When a (101) slab of Th2C2Sb (C2/c, monoclinic) is calculated with r2SCAN, the work function Φ is 3.2 eV.
We ran r2SCAN on MnP-type PtGe (Pnma, orthorhombic) and found that its G is 63 GPa and its Young's modulus (Y) is 167 GPa.
We ran r2SCAN on a (121) slab of V2Nb4Si5 (Ibam, orthorhombic) and found that its surface energy per unit area is 2.4 J m⁻².
We ran HSE06+D3 on CaPO3F·2H2O (P-1, triclinic) and found that its volume per atom is 10 Å3/atom. In the lab, it shows a volume of 10.41 Å³/atom (diffraction).
When Zr4AsTe5 (C2/m, monoclinic) is calculated with r2SCAN+rVV10, the mass per unit volume is 6.57 g/cm^3, the formation energy ΔE_cp relative to the most competing phases is 25 meV atom⁻¹, the cohesive energy E_c is 5.06 eV/atom and the D(E_F) is 0.37 per eV per atom.
When hexagonal Ni2Si is calculated with r2SCAN, the G is 68 GPa and the Young's modulus (Y) is 185 GPa. As measured, Ni2Si (Pnma) has a Young's modulus of 160.88 GPa.
When Th4Ge3N2 (C2/m, monoclinic) is calculated with HSE06, the calculated energy band gap is 0.0 eV.
We ran r2SCAN on a (0001) slab of AuPd (R-3m, rhombohedral) and found that its surface energy per unit area is 1.3 J m⁻².
When TaFeMn2O6 (R3, rhombohedral) is calculated with r2SCAN+U, the formation energy from the elements is -2.4 eV/atom.
We ran r2SCAN+rVV10 on C6H3N2SBr (P-1, triclinic) and found that its mass per unit volume is 2.18 g/cm^3, its formation energy ΔE_cp relative to the most competing phases is 331 meV atom⁻¹ and its cohesive energy E_c is 5.06 eV/atom.
When MnYGe2 (Pbam, orthorhombic) is calculated with r2SCAN, the calculated energy band gap is 0.0 eV.
We ran r2SCAN on the (210) surface of Zn2Si2As3P (C2) and found that its surface energy per unit area is 0.9 J m⁻².
We ran r2SCAN on Mo2Ni3Si (P63/mmc) (remark: the magnetic order is undecided) and found that its largest local moment is 0.43 μ_B, its net magnetization is 0.00 T, its magnitude of the spin polarisation P at the Fermi energy is 0.00 % and its energy by which FM order is favored over the best competing order is 0.0 meV per magnetic atom.
We ran HSE06 on H-LaBO3 (P21/m, monoclinic) and found that its calculated direct band gap is 6.55 eV and its calculated band gap in the presence of spin-orbit coupling is 6.24 eV.
When β-SrCN2 (R-3m, rhombohedral) is calculated with r2SCAN, the calculated energy band gap is 3.5 eV.
When LaFeC2 (Amm2) is calculated with r2SCAN, the largest local moment is 1.98 μ_B, the net magnetization is 0.00 T, the magnitude of the spin polarisation P at the Fermi energy is 0.00 % and the energy by which FM order is favored over the best competing order is -115.7 meV per magnetic atom.
When CoFeTiSi (F-43m, cubic) is calculated with the RPA on formation and cohesion (on r2SCAN's orbitals), the cohesive energy E_coh from ACFDT-RPA is 4.86 eV/atom.
When AlV2N (P63/mmc, hexagonal) is calculated with r2SCAN, the formation energy from the elements is -0.9 eV/atom.
We ran r2SCAN+rVV10 on Bi-II and found that its density-of-states ratio g(E_F)/⟨g(E)⟩ (average taken on the emptier side) is 1.11 and its emptier-side mean DOS ⟨N(E)⟩ is 0.46 per eV per atom.
We ran r2SCAN+rVV10 on NiTmI (P-3m1, trigonal) (remark: 4f moments left out; the magnetic order is undecided) and found that its magnetic moment per atom is 0.0 μB per atom.
When Na6CeO5 (I4mm) is calculated with r2SCAN, the bulk elastic modulus is 66 GPa.
We ran r2SCAN on SrCdC2O6 (R-3, rhombohedral) and found that its magnetic moment per atom is 0.0 μB per atom.
When TaLiO2 (P63/mmc, hexagonal) is calculated with r2SCAN, the formation energy from the elements is -2.6 eV/atom.
When a (10-1) slab of Ba2SiSe4 (P21/m, monoclinic) is calculated with r2SCAN+rVV10, the IP is 4.3 eV.